{"formula": "rhombohedral calcium uranate", "xc": "r2SCAN+rVV10", "V/N [Å³ per atom]": 13}
{"formula": "GaMnRh2", "sg": "No. 225", "xc": "r²SCAN", "V/N [Å³ per atom]": 14}
{"formula": "SrAuAl", "sg": "Pnma", "xc": "r²SCAN", "V/N [Å³ per atom]": 24}
{"formula": "selenium dioxide (SeO2)", "sg": "No. 76", "xc": "r2SCAN+rVV10", "V/N [Å³ per atom]": 16, "experimental value": "SeO2 (P42/mbc): volume = 14.58 Å³/atom (139 K, diffraction)"}
{"formula": "AuBrCl2", "sg": "C2/m", "xc": "rev-vdW-DF2", "V/N [Å³ per atom]": 29}
{"formula": "lithium yttrium tungstate (LiYW2O8)", "sg": "No. 82", "xc": "r²SCAN", "V/N [Å³ per atom]": 12}
{"formula": "MoScSi", "sg": "No. 129", "xc": "GGA-PBEsol", "V/N [Å³ per atom]": 17}
{"formula": "CuLi4NaN2", "sg": "No. 44", "xc": "r²SCAN", "V/N [Å³ per atom]": 12}
{"formula": "SrSbSe2F", "sg": "P4/nmm", "xc": "r2SCAN+rVV10", "V/N [Å³ per atom]": 24}
{"formula": "Li3Au3GeBi2", "sg": "No. 44", "xc": "r²SCAN", "V/N [Å³ per atom]": 21}
{"formula": "molybdenum mononitride (MoN)", "sg": "No. 194", "xc": "r²SCAN", "V/N [Å³ per atom]": 10, "experimental value": "MoN (P63mc): volume = 10.01 Å³/atom (diffraction)"}
{"formula": "Rb3SbTe4", "sg": "I-43m", "xc": "r2SCAN+rVV10", "V/N [Å³ per atom]": 41}
{"formula": "BaGe3", "sg": "No. 221", "xc": "GGA-PBEsol", "V/N [Å³ per atom]": 23}
{"formula": "Pd5PbSi", "sg": "P4/mmm", "xc": "r²SCAN", "V/N [Å³ per atom]": 16}
{"formula": "BiLuBa2O6", "sg": "No. 148", "xc": "r²SCAN", "V/N [Å³ per atom]": 16}
{"formula": "PbCaSr", "sg": "No. 62", "xc": "HSE", "V/N [Å³ per atom]": 36, "experimental value": "volume = 35.84 Å³/atom (diffraction)"}